Simulation summary

Calculations on Fe₇Co₅PdNi (#99) with EAM (force field) (remark: doubtful: it relaxed to a cell whose proportions differ from the given one's by over 8%) yield a Voigt–Reuss–Hill shear modulus of 59.81 GPa, an isotropic Young's modulus in the Voigt–Reuss–Hill (VRH) scheme of 161.0 GPa, a c11 of 210.5 GPa, a c12 of 161.7 GPa, a c13 of 160.9 GPa and a c33 of 187.8 GPa. Calculations on NaBiS₂ (sodium bismuth disulfide) (#65) with PET-MAD-S 1.6+D3(BJ) (machine-learned potential) yield a polycrystalline transverse sound velocity of 2.331 km s⁻¹ and a Debye temperature from elastic wave velocities of 269.6 K. Calculations on beta-Cr2N (P-31m) with SevenNet-l3i5 (machine-learned potential) yield a V/N of 9.8 A^3/atom. In the lab, it shows a volume of 9.97 Å³/atom (diffraction). With PBEsol, we obtain for YScCSe (P63mc) a mean density of states in a window of roughly ±0.2 eV centred on EF of 0.088 states/eV per atom, a Voigt–Reuss–Hill shear modulus of 75.81 GPa, an isotropic Young's modulus in the Voigt–Reuss–Hill (VRH) scheme of 186.0 GPa, a c11 of 203.1 GPa, a c12 of 68.34 GPa and a c13 of 61.74 GPa. Calculations on V₅Ru₂Fe (#139) (+1% uniaxial strain along [001]) with r2SCAN yield a V/N of 12.8 A^3/atom. Calculations on MoO₃ (molybdic anhydride) (#63) (+1% uniaxial strain along [010]) with r2SCAN+rVV10 yield an E(ε) − E(0) of -0.018 meV/atom and a tension-positive uniaxial stress of 0.355 GPa. Calculations on TaNbCo₅Ni (#123) with r2SCAN+rVV10 yield a mean density of states in a window of roughly ±0.2 eV centred on EF of 0.826 states/eV per atom. Calculations on TiVAs (#189) with MS-B86bl (remark: doubtful: it includes the strain energy of another functional's geometry) yield a heat of formation of -0.79 eV per atom. Calculations on InGa₂AlSb₄ (#40) with SevenNet-l3i5+D3(BJ) (machine-learned potential) yield a heat of formation of -0.07 eV per atom. With PBEsol, we obtain for B₄AlP₃Sb₂ (#44) a heat of formation of 0.06 eV per atom. With HSE06+BSE, we obtain for BeHg₃S₄ (#215) an optical transition energy (median) of 4.385 eV. With SevenNet-l3i5 (machine-learned potential), we obtain for Ag2Cu5 (C2/c) a heat of formation of 0.08 eV per atom. Calculations on parkerite-type Pd₃Bi₂Se₂ (+1.5% uniaxial strain along [001]) with PET-MAD-S 1.6 (machine-learned potential) yield an E(ε) − E(0) of 0.559 meV/atom and a tension-positive uniaxial stress of 0.529 GPa. With PBEsol, we obtain for CoNiFeCu (#25) (-1.5% biaxial strain in the (001) plane) a mean density of states in a window of roughly ±0.2 eV centred on EF of 0.784 states/eV per atom, a spin polarization P close to the Fermi level of -54.09 %, a largest on-site spin moment of 2.517 μ_B, an E(ε) − E(0) of 6.161 meV/atom and a ⟨σ∥⟩ (tension positive) of -6.082 GPa. With HSE06, we obtain for Zr2RuGe2 (P4/mbm) (+0.5% uniaxial strain along [110]) a calculated Eg of 0.00 eV. Calculations on ScHfNO2 (I212121) (-1% biaxial strain in the (001) plane) with sX-LDA yield a calculated direct band gap of 3.770 eV. With PBEsol, we obtain for Hf₂Ni₃CuGa₂ (#156) (+0.75% uniaxial strain along [0001]) a V/N of 14.1 A^3/atom. With PET-OMat-S (machine-learned potential), we obtain for PdAg₂Zn₂ (#166) a K0 of 101 GPa. Calculations on SbAlBr₆ (#12) with r2SCAN+D3(BJ) yield a heat of formation of -1.17 eV per atom. Calculations on Pb₃CdSe₄ (#38) (at 2 GPa) with HSE06 yield a calculated direct band gap of 1.105 eV and an optical transition energy (median) of 3.294 eV. With GLLB-SC, we obtain for Ge3Cl2Br4 (P-3m1) (remark: doubtful: the result may have an error that comes from the set-up or the analysis) a CBM effective mass of 0.54 m₀. With AM05, we obtain for SrPd₄O₈ (#166) (-1.5% biaxial strain in the (0001) plane) (remark: doubtful: the average over energy may be far from the value at the Fermi level itself, and can even change the other way) a mean density of states in a window of roughly ±0.4 eV centred on EF of 0.829 states/eV per atom. With HISS, we obtain for CTe₂ (carbon ditelluride) (#72) (at 6 GPa) a mean density of states in a window of roughly ±0.4 eV centred on EF of 0.283 states/eV per atom. Calculations on CoNi₅ (#123) (+0.5% biaxial strain in the (001) plane) with r2SCAN yield a net spin moment of 0.92 Bohr magnetons per atom.